{"compound": "theta-TaN", "space_group": "P-6m2", "lab value": "volume 10.78 Å³/atom (diffraction)", "method": "PET-OMat-S (machine-learned potential)", "V/N [Å^3/atom]": 11.0}